First-principles data

| formula | symmetry | case | theory | volume [Å³ per atom] | expt. |
|---|---|---|---|---|---|
| Ba3O6PbSr2 | C2 | - | HSE06 | 19.4 | - |
| CaIn2Sb | P4/mmm | at a pressure of 3 GPa | PET-OMat-S (machine-learned potential) | 25.7 | - |
| InKP2S7 | C2 | at a pressure of 0.5 GPa | LDA | 22.8 | InKP2S7 (C2) at ambient pressure: volume = 24.74 Å³/atom (diffraction) |
| O30W6Zr7 | P3 | - | PBEsol | 13.9 | - |